DFT results

Calculations on CaIrSn(10-10) surface (P-62m) (slab thickness = 6.2 Å) with r2SCAN+SOC yield a surface energy per unit area of 1.14 J/m².
Calculations on the point defect Co_Cd in wurtzite CdTe (1/18 substitution) with HSE06 hybrid DFT yield a total magnetic moment per cell of 3 μ_B and a max. atomic spin moment ms of 2.505 μ_B.
With DFT (PBEsol), we obtain for CrRh (P4/mmm) a θD from elastic constants of 576.3 K.
With DFT (PBEsol), we obtain for Mn3SnC (Pm-3m) a lattice parameter a of 3.840 Å. When Mn3SnC (Pm-3m) is measured, a = 3.989 Å (cubic antiperovskite, powder, 300 K, x-ray diffraction).
With AM05, we obtain for a neutral Zn vacancy in Ba4Au3Zn (Pmm2) (32-atom cell) a mean density of states in a window of roughly ±0.4 eV centred on EF of 0.677 states/eV per atom.
Calculations on the point defect Li_i^× in Li2MnTeO6 (C2) (pure-element reservoirs, 30-atom supercell) with r2SCAN+rVV10 yield a formation enthalpy of -2.48 eV.
With SCAN+rVV10, we obtain for Ti2MnIr2CuGa2 (P-4m2) a mean density of states in a window of roughly ±0.4 eV centred on EF of 0.332 states/eV per atom.
Calculations on ScRu4Sn3(1 0 0) surface (I4/mmm) (slab thickness = 9.0 Å) with DFT (PBEsol) yield a vacuum work function of 4.61 eV.
Calculations on the point defect Rh_Pt in TiPtSe3Te (P3m1) (1/4 substitution) with DFT-LDA yield a mean density of states in a window of roughly ±0.4 eV centred on EF of 0.512 states/eV per atom.
With r2SCAN meta-GGA, we obtain for Y2Zn2In (P4/mbm) a mean density of states in a window of roughly ±0.4 eV centred on EF of 0.668 states/eV per atom.
Calculations on W2RuNi (I4/mmm) with r2SCAN+rVV10 yield an E_f of 0.04 eV/atom.
With r2SCAN+D3(BJ), we obtain for Ag2Ga2SSe3(1 0 0) surface (C2) (slab thickness = 10.9 Å) a surface energy per unit area of 0.83 J/m².
With r2SCAN meta-GGA, we obtain for the point defect Zn_In in In2AlTe4 (I-42m) (1/8 substitution) a mean density of states in a window of roughly ±0.4 eV centred on EF of 0.323 states/eV per atom.
Calculations on a (0001) film of BaMo3Te3 (about 11 Å thick, with Ca for the outermost Ba) with r2SCAN meta-GGA yield a vacuum work function of 3.53 eV.
Calculations on Mn substituting for Cr in YCr2O6 (P-31m) (1 in 6) with vdW-DF yield a mean density of states in a window of roughly ±0.4 eV centred on EF of 0.426 states/eV per atom, a spin polarization near the Fermi level of 99.85 %, a total magnetic moment per cell of 10 μ_B and a max. atomic spin moment ms of 2.541 μ_B.
Calculations on the point defect Ag_In^× in AuAg6In2 (C2/m) (periodic cell with 36 atoms) with SOGGA yield a mean density of states in a window of roughly ±0.4 eV centred on EF of 0.286 states/eV per atom.
Calculations on VTa2NbC4(11-20) surface (R-3m) (slab thickness = 4.6 Å) with PET-MAD-S 1.6 (machine-learned potential) yield a surface energy per unit area of 3.74 J/m².
Calculations on the point defect Al_Ga in Mg2Ir5GaB2 (P4/mbm) (1/4 substitution) with r2SCAN meta-GGA yield a lattice parameter a of 9.399 Å, a unit-cell parameter c of 2.923 Å, a mean distance between the dopant and its 8 nearest neighbours of 2.578 Å and a change in average atomic volume of -0.102 %.
Calculations on the point defect F_i^× in ZnSnO3 (R32) (periodic cell with 40 atoms) with r2SCAN+D3(BJ)-ATM yield a total magnetic moment per cell of 1 μ_B and a max. atomic spin moment ms of 0.080 μ_B.
Calculations on Mg4RhNi (I422) with HSE06 hybrid DFT (remark: doubtful: it includes the strain energy of another functional's geometry) yield an E_f of -0.35 eV/atom.
Calculations on ZnSnP2 (Fdd2) with PET-OMAD-S (machine-learned potential) yield a cell volume per atom of 22.3 Å^3/atom.
With MACE-MPA-0 (machine-learned potential), we obtain for MgLaAu2Zn2(10-10) surface (P-3m1) (slab thickness = 15.5 Å) a surface energy per unit area of 1.00 J/m².
Calculations on an atomically thin sheet of SrBiSe2F with r2SCAN meta-GGA (remark: doubtful: the cell's symmetry or starting geometry may have kept it from a lower structure) yield a VBM depth below vacuum of 5.40 eV.
Calculations on InAl3P2Sb2(11-20) surface (R3m) (slab thickness = 4.2 Å) with r2SCAN+SOC (remark: doubtful: it includes the strain energy of another functional's geometry) yield a surface energy per unit area of 0.53 J/m².